DFT results

tetragonal MgMnGe (space group P4/nmm) by HSE → net moment 1.40 μB/atom
cubic Sr2FeTaO6 (space group Fm-3m) by PBEsol+U (remark: not the ground state) → net moment 0.50 μB/atom
rhombohedral Ba2OsBiO6 (space group R-3), at 3 GPa by r²SCAN (remark: not the ground state) → net moment 0.30 μB/atom
HfAuCoZn (space group F-43m) by HSE (remark: not the ground state) → net moment 0.47 μB/atom
orthorhombic PtNO2F6 (space group Cmmm), at 3 GPa by LDA → net moment 0.09 μB/atom
tetragonal CaOsO4 (space group I41/a) by r²SCANh → net moment 0.00 μB/atom
cubic ZrFe4Pd (space group F-43m) by r²SCAN → net moment 1.59 μB/atom
cubic MnCo (space group Pm-3m) by v2-sregTM → net moment 2.02 μB/atom
rhombohedral TiV2MoSe6 (space group R3) by GGA-PBEsol (remark: doubtful) → net moment 0.21 μB/atom
CrMn2Ga (space group Fm-3m), -1.2% biaxial strain in the (001) plane by GGA-PBEsol (remark: doubtful) → net moment 0.26 μB/atom
orthorhombic CaNiO2 (space group Cmcm) by GGA-PBEsol → net moment 0.11 μB/atom
Fe2Zn2Ge (space group P-3m1) by LDA+SOC → net moment 0.70 μB/atom
tetragonal SrMnGe (space group P4/nmm), -1% [001] uniaxial strain by AM05 → net moment 0.73 μB/atom
tetragonal CrNi2Pd (space group P4/mmm) by GGA-PBEsol → net moment 0.56 μB/atom
Mn3Co4Pb (space group I4/mmm) by LDA → net moment 1.64 μB/atom
trigonal MnHfSb2 (space group P-3m1) by HSE → net moment 1.15 μB/atom
orthorhombic TaVPt6 (space group Cmmm), (001) biaxial strain, ε = +2.4% by r²SCAN → net moment 0.16 μB/atom
EuAg2Zn2 (space group I4/mmm), on the lattice of CaAg2Zn2 by LDA → net moment 1.40 μB/atom
hexagonal vanadium monoselenide (space group P63/mmc), -2% [0001] uniaxial strain by SCAN (remark: not the ground state) → net moment 1.49 μB/atom
cubic perovskite CaFeO3 (space group Pm-3m) by LDA → net moment 0.66 μB/atom
BaLaV2O5 (space group P4/mmm) by r²SCAN+D3(BJ)-ATM → net moment 0.49 μB/atom
tetragonal MnFeAl2 (space group P4/mmm), (100) biaxial strain, ε = -1% by LDA (VWN) → net moment 0.59 μB/atom; vs measured: unstrained MnFeAl2 (alloy, Pm-3m): saturation moment per atom 0.4725 μB (5 K, vibrating sample magnetometry)
orthorhombic VFeRhPt (space group Pmmm), +1% strain along [001], no Poisson relaxation by r²SCAN (remark: doubtful) → net moment 0.42 μB/atom
tetragonal PtMn (space group P4/mmm), -1.6% [001] uniaxial strain by r²SCAN+rVV10 → net moment 0.00 μB/atom